DFT results

- 4H-Ge in P63/mmc: r²SCAN average volume per atom 22.9 Å³/atom; vs experiment: Ge (Fd-3m): volume 22.63 Å³/atom (diffraction)
- Sc2HfC2 in P-3m1: r2SCAN+D4 B0 113 GPa
- HgWS2 in P-3m1: Meep, on r2SCAN+rVV10 with the gap of HSE06 contrast of the reticle's dense line/space pattern 96.5 %, mask-induced best-focus difference between two pitches 5.3 nm
- SiTe2 in Pna21: r²SCAN B0 17 GPa
- LaGaTeO6 in P312: r²SCAN mass per unit volume 5.96 g/cm^3, ΔE vs. competing phases -32 meV per atom, cohesive energy Ec 5.14 eV per atom
- SrCu9Zn4 in I4/mcm, compare: mixture: RPBE against the same mixture relaxed again RPBE reaction energy for formation from the competing phases -10 meV per atom
- rhombohedral CsGeCl3 in R3m: r2SCAN+rVV10 B0 15 GPa
- Pd2Au3 in C2/m: r²SCAN B0 166 GPa
- Ge31Si in P3m1, wavelength: 940, thickness: 600, diameter: 5, bias: 1.2, gap: HSE06, bands: hse06: HSE06, with r2SCAN's spin-orbit correction theoretical bandgap of the photodiode absorber 0.62 eV
- YPS in Pnma: strained cells' stresses (r2SCAN) longitudinal elastic constant supplied to AMSET 160 GPa
- BaTeF6 in P-1, gap: G0W0: G0W0@r2SCAN theoretical G0W0 direct quasiparticle gap 7.40 eV
- SrCaNi2H6 in P4/mmm: r²SCAN formation energy per atom -0.48 eV per atom
- LiCr(TeO3)2(0001) in P3: r2SCAN+U E_surf 0.83 J/m²
- K4Hf2(O2)F10 in Pnnm: r2SCAN+rVV10 theoretical energy band gap 4.40 eV
- Al3CrO6 in R3: r²SCAN average volume per atom 8.8 Å³/atom
- GeSiH3 in C2/m: r2SCAN+rVV10 mass per unit volume 2.37 g/cm^3, ΔE vs. competing phases 67 meV per atom, cohesive energy Ec 3.11 eV per atom
- NaBeP in P63/mmc: HSE06+D3 theoretical minimum direct band gap 2.88 eV, mass per unit volume 2.19 g/cm^3
- YCuZnAsP(01-12) in P3m1: r²SCAN E_surf 0.72 J/m²
- RaTaNbSe4 in Pm: Boltzmann equation in r2SCAN (remark: without scattering by electrons) κph anisotropy ratio (max/min, 300 K, r2SCAN-BTE) 2.10, lattice contribution to the thermal conductivity along the least conducting axis at 300 K, calculated by solving the BTE with the r²SCAN functional 0.65 W/(m K), direction-averaged lattice contribution to the thermal conductivity at 300 K from Boltzmann transport theory at the r2SCAN level 1.09 W/(m K)
- Sc2WO6 in P2/c: r2SCANh theoretical energy band gap 3.80 eV
- CuZnSe2 in P3m1: r2SCAN, from the optical spectrum intraband plasma frequency 2.71 eV
- Ca2MgB2N4 in I-42d: GGA-PBEsol shear elastic modulus 39 GPa, Young's modulus 102 GPa
- HfBeB in P-6m2: r²SCAN B0 188 GPa
- ordered MgCuSn0.5Ge0.5 in P-4m2: r2SCAN+rVV10, for the best-conducting or the mean polarisation Epl of the lowest plasmon mode (best-conducting or average polarization) 2.15 eV